BaPb3Al2Ta2O12 (space group I4mm, tetragonal) | SevenNet-0 (machine-learned potential) | atomic volume: 12.7 A^3/atom
MnFePtNi (space group Pmmm, orthorhombic) | PBE | atomic volume: 13.1 A^3/atom
W (space group Im-3m, cubic) | rSCAN | atomic volume: 15.7 A^3/atom [experimental value: volume 15.85 Å³/atom (diffraction)]
Heusler MgNi2In (space group Fm-3m) | PBE | atomic volume: 14.8 A^3/atom
BaCaHf2O6 (space group P4/mmm) | r²SCAN | atomic volume: 14.1 A^3/atom
Ge3Si5 (space group Pmm2), +4.5% biaxial strain in the (001) plane | PBEsol | atomic volume: 22.2 A^3/atom
LiLaAg2 (space group P4/mmm), +1.6% uniaxial strain along [110] | PBE | atomic volume: 23.9 A^3/atom
2H-SiC (space group P6_3mc, hexagonal), +0.75% isotropic strain within the (0001) plane | PET-OMat-S (machine-learned potential) | atomic volume: 10.6 A^3/atom [experimental value: unstrained SiC (P63mc): volume 10.34 Å³/atom (diffraction)]
Y2TiCoO6 (space group Fm-3m, cubic) | PBEsol | atomic volume: 10.7 A^3/atom
TiWN2 (space group R-3m) | r2SCAN+rVV10 | atomic volume: 9.7 A^3/atom
ordered HgTe0.25Se0.75 (space group P-43m, cubic) | PBEsol | atomic volume: 30.4 A^3/atom
Ba3Ti2ZrO9 (space group Cmmm, orthorhombic), -0.8% isotropic strain within the (001) plane | PBE | atomic volume: 13.6 A^3/atom